Computed values

[PET-MAD-S 1.6 (machine-learned potential)] ordered In0.5Al1.5BN3 (#156) (remark: without LO-TO splitting): ω_max(Γ) = 1188 cm⁻¹
[vdW-DF-C09] zincblende AlN, -2% biaxial strain in the (111) plane (remark: without LO-TO splitting): ω_max(Γ) = 688 cm⁻¹ [observed: AlN (F-43m): highest zone-centre phonon = 646 cm⁻¹ (film, infrared spectroscopic ellipsometry)]
[PET-OMAD-S (machine-learned potential)] MoSSe, two-dimensional structure, +2.4% biaxial strain in its plane (remark: without LO-TO splitting): ω_max(Γ) = 418 cm⁻¹
[PET-OMAD-S (machine-learned potential)] gamma-MoC, +2.25% shear strain between [1-100] and [11-20] (remark: without LO-TO splitting): ω_max(Γ) = 588 cm⁻¹
[PET-OMat-S (machine-learned potential)] cubic perovskite PbTiO3, on the lattice of BaTiO3 (remark: without LO-TO splitting): ω_max(Γ) = 426 cm⁻¹ [observed: unstrained PbTiO3 (tetragonal perovskite, P4mm): highest zone-centre phonon = 626.8 cm⁻¹ (ceramic, 300 K, unpolarised Raman)]
[SevenNet-0+D3(BJ) (machine-learned potential)] Au2S (#224), at 1.5 GPa (remark: without LO-TO splitting): ω_max(Γ) = 397 cm⁻¹
[PET-OMat-S (machine-learned potential)] Sr2LuIn (#225) (remark: without LO-TO splitting): ω_max(Γ) = 110 cm⁻¹
[r2SCAN meta-GGA] Li2CdPb (Fm-3m) (remark: without LO-TO splitting): ω_max(Γ) = 284 cm⁻¹
[SevenNet-0 (machine-learned potential)] CdSO3 (#11), on the lattice of PbSO3 (remark: without LO-TO splitting): ω_max(Γ) = 916 cm⁻¹
[MACE-MPA-0 (machine-learned potential)] CuPt-ordered Ga2PAs (R3m), +1% biaxial strain in the (0001) plane (remark: without LO-TO splitting): ω_max(Γ) = 332 cm⁻¹
[DFT (PBE)] SnS2, two-dimensional structure, +2% uniaxial strain along a shortest lattice vector (remark: without LO-TO splitting): ω_max(Γ) = 338 cm⁻¹
[DFT (PBEsol)] ordered Si0.5Ge0.5 (#156), +2.4% uniaxial strain along [11-20] (remark: without LO-TO splitting): ω_max(Γ) = 472 cm⁻¹ [observed: Si0.5Ge0.5 (diamond-type random alloy, Fd-3m): highest zone-centre phonon = 490 cm⁻¹ (film, 300 K, Raman scattering)]